With revPBE0, we obtain for hafnium(IV) oxide (Pbcn) a theoretical largest gap near EF of 7.156 eV and a theoretical occupied-unoccupied gap of 7.156 eV. Experiment gives HfO2 (amorphous) a band gap of 5.7 eV (electron energy loss spectroscopy).

With HSE06, we obtain for SiSO (I212121) a V/N of 18.8 A^3/atom.

Calculations on a (11-20) slab of Pt4Cu3Al3 (P3m1) (film thickness 8.3 Å) with HSE06 yield a theoretical band gap Eg of 0.00 eV.

Calculations on an ultrathin sheet of nickelous chloride (P63mc) (1-layer slab) with r²SCAN+rVV10 yield an average nearest-neighbor distance of 2.390 Å, a vertical distance between the top and bottom atoms of 2.644 Å and a length of lattice vector a of 3.448 Å.

With HSE12+SOC, we obtain for an ultrathin sheet of CaMgSbI (R-3m) (number of layers: 2) a theoretical Eg (direct) of 2.781 eV and a directionally averaged hole effective mass (harmonic mean) of 0.260 m_0.

With LDA, we obtain for Zr2AlSi2 (P-1) a density of states within about 0.4 eV of the Fermi energy of 0.442 states/eV per atom.

Calculations on a neutral Ir vacancy (V_Ir) in NbIrNi4 (F-43m) (24-atom supercell) with AM05 yield a density of states within about 0.4 eV of the Fermi energy of 1.103 states/eV per atom.

Calculations on the neutral H interstitial (H_i) in ZrTa2NbN4 (P-6m2) (supercell size: 32 atoms, reference: pure elements) with r²SCAN yield a ΔEf of 0.63 eV.

Calculations on a neutral Ga vacancy (V_Ga) (5-fold site) in Ba2CuGa3Al4 (P-4m2) (30-atom supercell) with r²SCAN yield a density of states within about 0.4 eV of the Fermi energy of 0.347 states/eV per atom.

With WC, we obtain for an In dopant on a Ta site (In_Ta) in Ba2LaTaO6 (R-3) (1 in every 4 substituted) a theoretical largest gap near EF of 3.474 eV and a theoretical occupied-unoccupied gap of 0.000 eV.

With HSE12s, we obtain for a (110) slab of Mg3TaPd4 (P4/mmm) (film thickness 6.2 Å) a density of states within about 0.2 eV of the Fermi energy of 0.378 states/eV per atom.

With TM, we obtain for a Bi dopant on an As site (Bi_As) in Ag2InAsTe4 (I-4) (1 in every 4 substituted) a theoretical largest gap near EF of 0.480 eV and a theoretical occupied-unoccupied gap of 0.480 eV.

With BEEF-vdW, we obtain for a neutral Ba vacancy (V_Ba) in Ba2PdAu3Ga4 (P-4m2) (supercell size: 30 atoms, reference: pure elements) (remark: doubtful: it includes the strain energy of another functional's geometry) a ΔEf of 2.76 eV.

Calculations on Ca2HfZrSb4 (P2/m) with SCAN+rVV10 yield a density of states within about 0.4 eV of the Fermi energy of 0.230 states/eV per atom.

Calculations on a (100) slab of CaRuNiGa2 (I-4m2) (film thickness 8.3 Å) with MACE-MPA-0 (machine-learned potential) yield a γ_surf of 1.19 J m⁻².

With r²SCAN, we obtain for a (100) film of Rh3Sn4 (about 12 Å thick, with Co for the outermost Rh) (remark: doubtful) a vacuum work function of 4.18 eV.

Calculations on the (010) surface of NiWO4 (P21/c) (7.0 Å film) with vdW-DF-cx yield an E_vac − E_CBM of 6.22 eV.

With LDA, we obtain for an ultrathin sheet of AgCrO3F (C2/m) (1-layer slab) (remark: doubtful) a me* of 4.37 m_0.

Calculations on an Ag dopant on a Mg site (Ag_Mg) in MgZn2S2Se (Cm) (1 in every 6 substituted) with PBEsol+D3 (remark: doubtful: the moment doesn't fit the electron count, so bands are partly filled on this k-mesh) yield a net μ_spin per cell of 0.714 μ_B and a maximum atom-resolved spin moment of 0.146 μ_B.

Calculations on a (100) slab of sodium carbodiimide (C2/m) (film thickness 9.5 Å) with r²SCAN+D3(BJ) yield a theoretical Eg (direct) of 3.257 eV.

Calculations on a neutral He interstitial in Yb3Pd4 (R-3) (28-atom cell) with r²SCAN yield a density of states within about 0.4 eV of the Fermi energy of 0.330 states/eV per atom.

Calculations on a neutral Ga vacancy (V_Ga) (next to 3 As and 1 P) in ordered GaP0.6As0.4 (Imm2) (50-atom supercell) with HSE06 yield a theoretical largest gap near EF of 1.339 eV, a theoretical occupied-unoccupied gap of 0.000 eV and a maximum atom-resolved spin moment of 0.272 μ_B. Experiment gives undoped GaP0.6As0.4 (alloy, F-43m) a band gap of 2.1 eV (300 K).

With r²SCAN, we obtain for Ag substituting for Cu in NbCo2Cu (Fm-3m) (1 in 8) a ΔE_sub of 1.07 eV.

Calculations on a neutral Al vacancy (V_Al) (4-fold site) in SrAl3Si (I4mm) (45-atom supercell) with HSEsol yield a density of states within about 0.4 eV of the Fermi energy of 0.294 states/eV per atom.

Calculations on a (10-10) slab of Ca3PtGa3Sn2 (P-62m) (film thickness 18.7 Å) with r²SCAN yield a vacuum work function of 3.37 eV.

With PBEsol, we obtain for a Fe dopant on a Ru site (Fe_Ru) (4-fold site) in MgRu6As4 (P-6m2) (1 in every 18 substituted) a ΔE_sub of 0.18 eV.

With HSE06, we obtain for a (100) slab of Pt2Pd2Ni5 (C2/m) (film thickness 20.8 Å) a theoretical band gap Eg of 0.00 eV.

Calculations on a Zn dopant on a Pt site (Zn_Pt) in A15 Ti3Pt (1 in every 8 substituted) with PET-MAD-S 1.6 (machine-learned potential) yield a ΔE_sub of 2.40 eV.

With r²SCAN, we obtain for Hf6In2N (P-3m1) a length of lattice vector a of 6.276 Å, a lattice parameter c of 5.121 Å, a theoretical density of 12.49 g/cc, an average nearest-neighbor distance of 2.431 Å and an In–neighbour distance averaged over the 12 closest atoms of 3.139 Å.

With r²SCAN, we obtain for a (11-20) slab of ScAgGa (P63/mmc) (film thickness 6.7 Å) a density of states within about 0.2 eV of the Fermi energy of 0.861 states/eV per atom.

With r²SCAN, we obtain for a (11-20) slab of lithium azide (R-3m) (film thickness 6.5 Å) an average nearest-neighbor distance of 1.394 Å, a geometric slab thickness excluding atomic radii of 5.135 Å and a smallest interatomic separation of 1.175 Å.

With PBEsol, we obtain for a (100) slab of CoNi3Cu2 (Pmn21) (film thickness 6.2 Å) a vacuum work function of 4.63 eV.